Calculated properties

When D03 Fe3Ga in Fm-3m is calculated with LDA, the density of states within about 0.2 eV of the Fermi energy is 0.930 states/eV per atom, the mean Fermi speed is 2.191 10⁵ m/s, the spin polarisation in the vicinity of the Fermi level is -11.47 % and the largest atomic spin magnetic moment is 2.316 μ_B. Experiment gives it an ordered moment of 1.7 μB (for Fe).

When PdNb2Te6 in C2/m, No. 12 is calculated with HISS, the density of states within about 0.2 eV of the Fermi energy is 0.187 states/eV per atom.

When beta-MoNi4 (-1.5% equibiaxial strain in (001)) is calculated with HSE06, the density of states within about 0.2 eV of the Fermi energy is 0.648 states/eV per atom, the E_strain is 4.225 meV atom⁻¹ and the average in-plane normal stress (+ tensile, − compressive) is -4.067 GPa.

When Sr2MgAu in Amm2, No. 38 is calculated with LDA+SOC, the density of states within about 0.2 eV of the Fermi energy is 0.633 states/eV per atom and the mean Fermi speed is 4.060 10⁵ m/s.

We ran r2SCAN+SOC on ZrTiCu in P4/nmm and found that its density of states within about 0.2 eV of the Fermi energy is 0.621 states/eV per atom.

We ran r2SCAN+SOC on Ta2CrCo in Fm-3m (on the lattice of Ta2CrRu) and found that its density of states within about 0.2 eV of the Fermi energy is 0.547 states/eV per atom, its largest atomic spin magnetic moment is 1.480 μ_B and its maximum absolute local orbital moment is 0.088 μ_B.

We ran TM on dhcp palladium and found that its density of states within about 0.2 eV of the Fermi energy is 2.195 states/eV per atom and its mean Fermi speed is 2.343 10⁵ m/s.

We ran HSEsol on MgZr2C in R-3m (on the lattice of MgTi2C) and found that its density of states within about 0.2 eV of the Fermi energy is 0.224 states/eV per atom and its mean Fermi speed is 5.194 10⁵ m/s.

We ran TM on RhGa in Pm-3m, No. 221 (in the CoGa lattice) and found that its density of states within about 0.2 eV of the Fermi energy is 0.285 states/eV per atom and its mean Fermi speed is 5.676 10⁵ m/s.

When LaCuTe in P4/nmm is calculated with HSE06, the density of states within about 0.2 eV of the Fermi energy is 0.142 states/eV per atom.

When MoTaN in P4/nmm (on the lattice of ZrTaN) is calculated with mBEEF, the density of states within about 0.2 eV of the Fermi energy is 0.599 states/eV per atom.

When AlB2-type hafnium diboride in P6/mmm, No. 191 (+2.25% equibiaxial strain in (10-10)) is calculated with OFR2, the density of states within about 0.2 eV of the Fermi energy is 0.097 states/eV per atom, the E_strain is 17.85 meV atom⁻¹ and the average in-plane normal stress (+ tensile, − compressive) is 12.75 GPa.

When ZrW3B4 in Pmm2 is calculated with GAM, the density of states within about 0.2 eV of the Fermi energy is 0.328 states/eV per atom.

We ran PBEsol on InRh2NiC in P4/mmm, No. 123 and found that its density of states within about 0.2 eV of the Fermi energy is 0.663 states/eV per atom, its VRH shear modulus G is 68.21 GPa, its modulus of elasticity (Hill average) is 186.3 GPa, its elastic stiffness constant C11 is 383.7 GPa, its elastic stiffness constant C12 is 172.0 GPa and its elastic stiffness constant C13 is 163.6 GPa.

When NaCl-type hafnium carbide (+1.5% strain applied along the [110] axis) is calculated with HSE06, the density of states within about 0.2 eV of the Fermi energy is 0.098 states/eV per atom, the E_strain is 3.784 meV atom⁻¹ and the stress along the uniaxial loading direction (positive for tension) is 6.616 GPa.

We ran r2SCAN on BiCuO4 in Cmmm, No. 65 (+1% equibiaxial strain in (001)) and found that its density of states within about 0.2 eV of the Fermi energy is 0.381 states/eV per atom, its E_strain is 1.791 meV atom⁻¹ and its average in-plane normal stress (+ tensile, − compressive) is 2.367 GPa.